Calculated properties

Task: estimate the PET-OMAD-S (machine-learned potential) result for In$_6$AlSb$_7$ [R3m] (+2% uniaxial strain along [0001]).
Answer: mean atomic volume 34 A^3/atom

Q: What does PBEsol give for Fe$_2$SiGe [P2$_1$]?
A: The mean atomic volume is 11 A^3/atom.

Q: What does optB88-vdW give for Cs$_2$TeCl$_4$Br$_2$ [I4/mmm]?
A: The mean atomic volume is 34 A^3/atom.

Q: What does PBEsol give for Cu6SiGe [Pmm2] (-1% uniaxial strain along [100])?
A: The mean atomic volume is 12 A^3/atom.

Q: What does PBEsol give for Ti$_2$TaMoC$_3$ [P$\bar{1}$] (P-1 order with 60% unlike pairs)?
A: The mean atomic volume is 12 A^3/atom.

Q: What does PBEsol give for Ta$_2$Nb$_2$Cr$_6$CoNi [P2/m]?
A: The mean atomic volume is 13 A^3/atom.

Task: estimate the PBEsol result for vysotskite (PdS) (-1.2% uniaxial strain along [100]).
Answer: mean atomic volume 17 A^3/atom
In experiments on unstrained PdS (P42/m), the volume is 17.07 Å³/atom (diffraction).

Task: estimate the PBEsol result for Ta$_2$Ag$_3$ [I4/mmm].
Answer: mean atomic volume 17 A^3/atom